In the lab, Ta2O5 (Pmmm) shows a volume of 12.73 Å³/atom (diffraction).
Q: What does GGA-PBEsol give for Ta$_{2}$O$_{5}$ (Pmmn)?
A: The cell volume per atom is 13.8 Å^3/atom.

Task: estimate the PET-OMAD-S (machine-learned potential) result for GaAl$_{2}$ (I4/mmm) (at 2.5 GPa).
Answer: cell volume per atom 15.9 Å^3/atom

Q: What does PBE+D3(BJ) give for ordered AlSe$_{0.75}$S$_{0.25}$ (P3m1) (-1.5% biaxial strain in the (0001) plane)?
A: The softest optical mode frequency at q = 0 (negative if unstable) is 22.85 cm^-1.

Task: estimate the vdW-DF-cx result for ordered InP$_{0.25}$As$_{0.75}$ (Pmm2) (-1.2% biaxial strain in the (001) plane).
Answer: cell volume per atom 28.1 Å^3/atom

Task: estimate the GGA-PBE result for AuScO$_{3}$ (C2/c).
Answer: theoretical minimum direct band gap 1.052 eV

Task: estimate the PBE+D3(BJ) result for BiI (Fm$\bar{3}$m).
Answer: near-Fermi-level density of states (DOS, window half-width ≈ 0.2 eV) 0.818 states/eV per atom, mean magnitude of the group velocity on the Fermi surface 10.53 10⁵ m/s and structural energy difference relative to the C2/m form 530.1 meV per atom

Q: What does GGA-PBE give for ordered K$_{0.8}$Na$_{0.2}$Cl (R$\bar{3}$m) (-1.2% biaxial strain in the (0001) plane)?
A: The cell volume per atom is 30.0 Å^3/atom.

Q: What does GGA-PBE give for Ga$_{2}$AlAs$_{2}$Sb (I$\bar{4}$m2)?
A: The lattice constant a is 4.183 Å, the lattice constant c is 17.62 Å, the ρ is 4.720 g cm⁻³ and the avg. NN distance r$_{NN}$ is 2.534 Å.

Task: estimate the DFT-LDA result for RuPtNi6 (Pmm2) (remark: doubtful: it includes the strain energy of another functional's geometry).
Answer: ΔH$_{f}$ 0.05 eV per atom

Task: estimate the SCAN result for MgFeO2 (R-3m) (remark: doubtful: it includes the strain energy of another functional's geometry).
Answer: ΔH$_{f}$ -2.17 eV per atom

Task: estimate the PET-OMat-S (machine-learned potential) result for hexagonal NiS (+2.4% biaxial strain in the (11-20) plane, other dimensions held).
Answer: strain energy 12.84 meV per atom and average in-plane normal stress (+ tensile, − compressive) 6.064 GPa

Task: estimate the DFT-LDA result for Mo$_{4}$IrPt$_{3}$ (Pmm2).
Answer: cell volume per atom 14.5 Å^3/atom

Q: What does rigid-ion Morse (force field) give for Cu$_{2}$ZnSnO$_{4}$ (P$\bar{3}$m1) (remark: without LO-TO splitting)?
A: The highest Γ-point phonon frequency is 1012 cm^-1.

Q: What does GGA-PBE give for Cd3HgZn2Te6 (P3m1) (at 4.5 GPa)?
A: The dilatation ΔV/V is -9.207 %.

Q: What does DFT-LDA give for ordered In$_{0.75}$Ga$_{0.25}$S (I$\bar{4}$2m)?
A: The cell volume per atom is 22.3 Å^3/atom.

Q: What does GGA-PBE give for BaNi$_{2}$P$_{2}$ (I4/mmm) (+2% biaxial strain in the (001) plane, other dimensions held)?
A: The near-Fermi-level density of states (DOS, window half-width ≈ 0.2 eV) is 0.733 states/eV per atom, the strain energy is 7.443 meV per atom and the average in-plane normal stress (+ tensile, − compressive) is 3.151 GPa.